Cu2ScY (#123); DFT (r2SCAN); a-axis lattice constant: 3.329 Å; lattice parameter c: 6.770 Å; mass density: 5.776 g/cm³; average nearest-neighbor distance: 2.839 Å; shortest interatomic contact: 2.773 Å
PtFe2Ta (#119), manganese-on-iron substitution (Mn(Fe)) (site 1 of 2), 1 in 18; DFT (PBEsol); a-axis lattice constant: 3.724 Å; lattice parameter c: 7.797 Å; average of the 12 shortest interatomic distances from the doping site: 2.686 Å; volume change per atom: 0.223 %
Pt2AgSn4 (R-3m); DFT (PBEsol); a-axis lattice constant: 4.383 Å; lattice parameter c: 27.52 Å
ZnCdBa2O2S2 (#156); hybrid DFT (HSE06); a-axis lattice constant: 4.130 Å; lattice parameter c: 12.33 Å; mass density: 5.000 g/cm³; average nearest-neighbor distance: 2.270 Å; shortest interatomic contact: 1.885 Å
HfCo4As2 (P42/mnm); DFT (PBEsol); a-axis lattice constant: 6.955 Å; lattice parameter c: 3.646 Å; mass density: 10.62 g/cm³; average nearest-neighbor distance: 2.367 Å; shortest interatomic contact: 2.302 Å
Hf5Ge3 (#193), indium-on-germanium substitution (In(Ge)), 1 in 12; DFT (r2SCAN); a-axis lattice constant: 7.989 Å; lattice parameter c: 5.556 Å; average of the 11 shortest interatomic distances from the doping site: 2.975 Å; volume change per atom: 1.325 %
Ga6V6Hf (#71); DFT (r2SCAN); a-axis lattice constant: 5.101 Å; lattice parameter b: 8.780 Å; lattice parameter c: 8.868 Å
Sr3Sn5 (Cmcm); DFT (r2SCAN); a-axis lattice constant: 10.73 Å; lattice parameter b: 8.665 Å; lattice parameter c: 10.93 Å; mass density: 5.595 g/cm³; average nearest-neighbor distance: 3.158 Å; average bond length from Sr to its 9 closest atoms: 3.546 Å [experiment: a = 10.61, b = 8.557, c = 10.892 Å (on the paper's own axes)]
monoclinic potassium lutetium tungstate, hafnium-on-lutetium substitution (Hf(Lu)), 1 in 4; DFT (r2SCAN); a-axis lattice constant: 10.63 Å; lattice parameter b: 10.24 Å; lattice parameter c: 7.348 Å; average of the 6 shortest interatomic distances from the doping site: 2.130 Å; volume change per atom: -1.769 %
cation-ordered rock-salt lithium orthoniobate, zinc-on-lithium substitution (Zn(Li)), 1 in 12; hybrid DFT (HSE06); a-axis lattice constant: 8.436 Å; average of the 6 shortest interatomic distances from the doping site: 2.126 Å; volume change per atom: 1.681 %
AlIn5As6 (#146); DFT (r2SCAN); a-axis lattice constant: 7.368 Å; lattice parameter c: 21.00 Å
Al4Ti2Y (#139); DFT (r2SCAN); a-axis lattice constant: 6.868 Å; lattice parameter c: 5.434 Å; mass density: 3.790 g/cm³; average nearest-neighbor distance: 2.733 Å; shortest interatomic contact: 2.684 Å
RhAl11O18 (#8), close pair; hybrid DFT (HSE06); a-axis lattice constant: 14.29 Å; lattice parameter b: 8.802 Å; lattice parameter c: 11.28 Å; shortest Rh–Rh distance: 2.994 Å
FeRuY2Si2 (#115); DFT (r2SCAN); a-axis lattice constant: 4.128 Å; lattice parameter c: 6.484 Å
LiCl (P42/mnm); hybrid DFT (HSE06); a-axis lattice constant: 6.609 Å; lattice parameter c: 3.929 Å; mass density: 1.640 g/cm³; average nearest-neighbor distance: 2.354 Å; shortest interatomic contact: 2.354 Å [experiment: LiCl (NaCl structure, Fm-3m): density = 2.0753 g/cm³ (295 K)]
Hf2RhAu3 (P4mm), Zr substituting for Hf (next to 6 Au and 4 Rh), 1 in 8; DFT (r2SCAN); a-axis lattice constant: 3.502 Å; lattice parameter c: 8.712 Å; average of the 10 shortest interatomic distances from the doping site: 2.878 Å; volume change per atom: 0.258 %
Tl2TeCl2Br4 (#12), indium-on-thallium substitution (In(Tl)), 1 in 8; DFT (r2SCAN); a-axis lattice constant: 12.60 Å; lattice parameter b: 7.538 Å; lattice parameter c: 7.679 Å; average of the 11 shortest interatomic distances from the doping site: 3.685 Å; volume change per atom: 0.044 %
CaPtP (P213); DFT (r2SCAN); a-axis lattice constant: 6.226 Å
Cu3PS4 (Pmn21), Sb substituting for S (site 2 of 3), 12.5% Sb; DFT (r2SCAN); a-axis lattice constant: 7.193 Å; lattice parameter b: 6.442 Å; lattice parameter c: 6.203 Å; average of the 4 shortest interatomic distances from the doping site: 2.500 Å; volume change per atom: 4.794 %
titanium nitride, cerium-on-titanium substitution (Ce(Ti)), 1 in 16; DFT (PBEsol); a-axis lattice constant: 4.266 Å; average of the 6 shortest interatomic distances from the doping site: 2.255 Å; volume change per atom: 4.495 %
B3P2As (Pmm2); DFT (r2SCAN); a-axis lattice constant: 3.263 Å; lattice parameter b: 9.796 Å; lattice parameter c: 4.616 Å
NbSe5, Br substituting for Se (next to 1 Nb and 2 Se) in a sheet, 1 in 30; DFT (PBEsol); a-axis lattice constant: 3.453 Å; lattice parameter b: 12.55 Å; thickness t measured between outermost atomic centres: 4.681 Å; average of the 3 shortest interatomic distances from the doping site: 2.907 Å; relative change in area per atom: 0.703 %
Co8Ir (#139); DFT (PBEsol); a-axis lattice constant: 7.470 Å; lattice parameter c: 3.516 Å; mass density: 11.23 g/cm³; average nearest-neighbor distance: 2.433 Å; shortest interatomic contact: 2.420 Å
CuTiZr (#107); DFT (r2SCAN); a-axis lattice constant: 3.077 Å; lattice parameter c: 10.91 Å; mass density: 6.517 g/cm³; average nearest-neighbor distance: 2.723 Å; shortest interatomic contact: 2.621 Å
Pt2GeSi (#51), gallium-on-germanium substitution (Ga(Ge)), 12.5% Ga; DFT (PBEsol); a-axis lattice constant: 4.887 Å; lattice parameter b: 4.889 Å; lattice parameter c: 5.017 Å; average of the 6 shortest interatomic distances from the doping site: 2.562 Å; volume change per atom: -0.330 %
NbTaLa2O8 (#3), phosphorus-on-oxygen substitution (P(O)) (site 1 of 4), 6.25% P; DFT (r2SCAN); a-axis lattice constant: 5.393 Å; lattice parameter b: 5.847 Å; lattice parameter c: 5.509 Å; ⟨d_NN⟩ at the dopant site: 2.438 Å; volume change per atom: 4.278 %
GaIn3P4 (#160), silicon-on-phosphorus substitution (Si(P)) (site 4 of 8), 1 in 24; DFT (r2SCAN); a-axis lattice constant: 4.094 Å; lattice parameter c: 80.83 Å; average of the 4 shortest interatomic distances from the doping site: 2.550 Å; volume change per atom: 0.279 %
Ga6RuSr2 (#147); DFT (r2SCAN); a-axis lattice constant: 6.017 Å; lattice parameter c: 5.840 Å
InNb2Hf2 (#139); DFT (r2SCAN); a-axis lattice constant: 3.432 Å; lattice parameter c: 17.21 Å
CaCsCO3F (#189), boron-on-carbon substitution (B(C)) (site 2 of 2), 1 in 6; DFT (r2SCAN); a-axis lattice constant: 9.317 Å; lattice parameter c: 4.562 Å; average of the 3 shortest interatomic distances from the doping site: 1.365 Å; volume change per atom: 0.456 %
Zn2SiO4 (I-42d), Br substituting for O, 1 in 16; DFT (r2SCAN); a-axis lattice constant: 7.174 Å; lattice parameter c: 6.594 Å; ⟨d_NN⟩ at the dopant site: 2.327 Å; volume change per atom: 7.089 %
sillimanite (Al2SiO5), antimony-on-aluminum substitution (Sb(Al)) (4-fold site), 1 in 8; hybrid DFT (HSE06); a-axis lattice constant: 7.521 Å; lattice parameter b: 5.750 Å; lattice parameter c: 7.819 Å; average of the 4 shortest interatomic distances from the doping site: 2.065 Å; volume change per atom: 1.715 %